YTaO4 in No. 13 was studied in LDA, where its mean atomic volume equals 11.7 Å^3/atom. When it is measured, the volume is 12.22 Å³/atom (diffraction).
Within PET-OMat-S (machine-learned potential), NiZn in No. 12 is found to have a mean atomic volume of 12.0 Å^3/atom. Experimentally, NiZn (Pm-3m) has a volume of 12.30 Å³/atom (diffraction).
Within r2SCAN, Ta2AsPO10 in C2 is found to have a mean atomic volume of 13.1 Å^3/atom.
Within RPBE, MgZn3O4 in Pm-3m is found to have a mean atomic volume of 10.4 Å^3/atom.
Within non-SCC DFTB (tight binding), SiC in P3m1 is found to have a mean atomic volume of 10.9 Å^3/atom. In experiments on SiC (R3m), the volume is 10.33 Å³/atom (diffraction).
Within MACE-MPA-0 (machine-learned potential), AlNi in No. 123 is found to have a mean atomic volume of 12.0 Å^3/atom. Experiment gives AlNi (Pm-3m) a volume of 11.96 Å³/atom (diffraction).
Within SevenNet-l3i5+D3(BJ) (machine-learned potential), tetragonal ZrO2 is found to have a mean atomic volume of 11.5 Å^3/atom. As measured, ZrO2 (P42/nmc) has a volume of 11.13 Å³/atom (diffraction).
Within r2SCAN, ZrTi2N3 in P-3m1 is found to have a mean atomic volume of 10.4 Å^3/atom.
Se in C2 was studied in vdW-DF-cx, where its mean atomic volume equals 24.3 Å^3/atom. As measured, Se (P21/c) has a volume of 30.13 Å³/atom (diffraction).
wurtzite GaP in P63mc was studied in r2SCAN, where its mean atomic volume equals 20.3 Å^3/atom. Experimentally, GaP (F-43m) has a volume of 20.24 Å³/atom (diffraction).
Sr2CaMoO6 in Fm-3m was studied in PBE, where its mean atomic volume equals 14.4 Å^3/atom. Experiment gives Sr2CaMoO6 (P21/c) a volume of 13.79 Å³/atom (diffraction).
Within PBE, ZrPtSi2 in No. 31 is found to have a mean atomic volume of 15.9 Å^3/atom.
bcc Fe was studied in PBEsol, where its mean atomic volume equals 10.8 Å^3/atom. Measurements on it find a volume of 11.84 Å³/atom (diffraction).
Within PET-OMAD-S (machine-learned potential), SnGe2Te3 in Cm is found to have a mean atomic volume of 27.6 Å^3/atom.
Within PET-OMAD-S (machine-learned potential), ScAuGe in No. 129 is found to have a mean atomic volume of 21.1 Å^3/atom. Measurements on ScAuGe (P63mc) find a volume of 18.34 Å³/atom (diffraction).
Within MACE-MPA-0 (machine-learned potential), CsCrCl3 in C2/m (remark: not the ground state) is found to have a mean atomic volume of 30.1 Å^3/atom. Experiment gives CsCrCl3 (P63mc) a volume of 28.38 Å³/atom (diffraction).